Simulation summary

B3 AlSb by r2SCAN0 => ΔE$_{f}$ -0.36 eV per atom [lab value: formation enthalpy = -50.4 kJ/mol, or -0.261 eV/atom (298 K)]
AgIO$_{3}$ (space group Pca2$_{1}$) by DFT (r2SCAN) => ΔE$_{f}$ -0.32 eV per atom [lab value: formation enthalpy = -42.02 kcal/mol (298 K)]
Cu$_{2}$La (space group P6/mmm) by r2SCAN0 => ΔE$_{f}$ -0.19 eV per atom
Sn$_{2}$Mn (space group I4/mcm) by DFT (r2SCAN) => ΔE$_{f}$ 0.01 eV per atom [lab value: formation enthalpy = -27.4 kJ/mol (tetragonal, 298 K)]
rocksalt AgF by DFT (r2SCAN) => ΔE$_{f}$ -1.12 eV per atom [lab value: formation enthalpy = -205 kJ/mol, or -1.06 eV per atom (at 298 K, from a thermochemical table)]
rocksalt YS (space group Fm$\bar{3}$m) by revPBE => ΔE$_{f}$ -1.93 eV per atom
cubic Laves phase Al$_{2}$Yb by DFT (LDA) => ΔE$_{f}$ -0.46 eV per atom
orthorhombic perovskite ScNdO$_{3}$ by revPBE+D3 => ΔE$_{f}$ -3.48 eV per atom
spinel-type K$_{2}$ZnC$_{4}$N$_{4}$ by revPBE+D3 => ΔE$_{f}$ -0.11 eV per atom [lab value: formation enthalpy = -100 kJ/mol, or -0.09422 eV/atom (298 K)]
Cs2AgBiBr6 (space group Fm-3m) by r2SCAN+D4 => ΔE$_{f}$ -1.29 eV per atom
CsCl-type MgLa by BEEF-vdW => ΔE$_{f}$ -0.12 eV per atom [lab value: formation enthalpy = -24.3 kJ/mol (298 K)]
NiYC$_{2}$ (space group Amm2) by DFT (PBEsol) => ΔE$_{f}$ -0.41 eV per atom
Ba$_{3}$GeS$_{5}$ (space group Pnma) by MS2 => ΔE$_{f}$ -1.79 eV per atom
crednerite MnCuO$_{2}$ by vdW-DF-cx => ΔE$_{f}$ -1.27 eV per atom
SnCoTi (space group F$\bar{4}$3m) by BEEF-vdW, with its ensemble's spread => ΔE$_{f}$ -0.25 eV per atom
GaPd$_{2}$ (space group Pnma) by PET-OMat (a learned potential that was trained on PBE), at its own relaxed structure and not DFT's => ΔE$_{f}$ -0.64 eV per atom [lab value: formation enthalpy = -193.2 kJ/mol (powder, direct synthesis calorimetry)]
marcasite-type OsP2 (space group Pnnm) by BLYP => ΔE$_{f}$ -0.42 eV per atom [lab value: formation enthalpy = -33 kcal/mol (298 K)]
hexagonal Laves phase Fe$_{2}$Nb by rev-vdW-DF2 => ΔE$_{f}$ -0.18 eV per atom [lab value: formation enthalpy = -40.8 kJ/mol (C14 Laves (MgZn2 type), drop solution calorimetry)]
Tl2TeI6 (space group P21/c) by r2SCANh => ΔE$_{f}$ -0.45 eV per atom
L21 GaNbNi$_{2}$ by rev-vdW-DF2 => ΔE$_{f}$ -0.35 eV per atom
rocksalt MgS by r2SCANh => ΔE$_{f}$ -1.71 eV per atom [lab value: formation enthalpy = -82 kcal/mol]
A15 V3Si (space group Pm-3n) by rev-vdW-DF2 => ΔE$_{f}$ -0.46 eV per atom [lab value: formation enthalpy = -150.7 kJ/mol (cubic)]
Pt$_{2}$Nd (space group Fd$\bar{3}$m) by DFT (PBEsol) => ΔE$_{f}$ -1.05 eV per atom [lab value: formation enthalpy = -293.8 kJ/mol (powder, direct synthesis calorimetry)]
Nd2Te3 (space group Pnma) by SCAN => ΔE$_{f}$ -1.64 eV per atom [lab value: Nd2Te3 (phase not stated): formation enthalpy = -190 kcal/mol, or -1.65 eV/atom (298 K)]